compound, symmetry, experiment, functional, remark, result
Ag6CdIn, P4/mmm, -, HSE06, "doubtful: the cells may differ in a second way, such as a distortion that only some of them made, so their differences needn't come from the stated change", B0 83 GPa
chalcopyrite AgGaS₂, -, volume 21.30 Å³/atom (diffraction), LDA, -, volume 21 Å3/atom